Simulation summary

Compound, Space group, Case, Theory, Result, lab value
perovskite YTiO3 (001), Pnma, 5.2 Å film, GGA-PBEsol, WF 2.96 eV, -
VNiSi, F-43m, "v_V×, 24-atom cell", WC, density of states N(E) averaged over approximately E_F ± 0.4 eV 0.642 states/eV per atom; spin polarization near E_F 45.27 %; total spin magnetic moment of the cell 2.477 μ_B; largest local magnetic moment (spin contribution) 0.331 μ_B, -
In2SeS, -, "Te_Se in a sheet, 1 in 9", GGA-PBE, a-axis length 4.005 Å; height difference Δz between the highest and lowest atoms 5.558 Å; average distance from the impurity site to the 3 nearest atoms 2.826 Å; areal strain based on area per atom 0.781 %, -
PdNiGe2 (110), Pmm2, 4.8 Å film, GGA-PBE, ⟨d_NN⟩ 2.447 Å; film thickness (nucleus to nucleus) 2.693 Å; shortest interatomic contact 2.365 Å, -
HfCoNiSi2 (100), P4/nmm, 7.4 Å film, r²SCAN, E_surf 2.62 J/m^2, -
CSi7, P-4m2, -, r²SCAN, a-axis length 3.648 Å; c-axis lattice parameter 10.43 Å, -
InAs, -, "(110) film, about 13 Å thick, with Sb for the outermost As", GGA-PBE, E_vac − E_VBM 4.52 eV, -
orthorhombic GeS, Pnma, "isolated sheet, 3 layers", PBE0@PBE, calculated bandgap 2.83 eV, "GeS (Pnma): band gap = 1.6 eV (nanostructure, 60 layers, absorption edge)"